Benchmark for LiCd2(SeO3)2(OH) (P21/c)

Volume. Measurements give 13.23 Å³/atom (diffraction). Calculations give 13.22 Å³/atom with DFT-r2SCAN.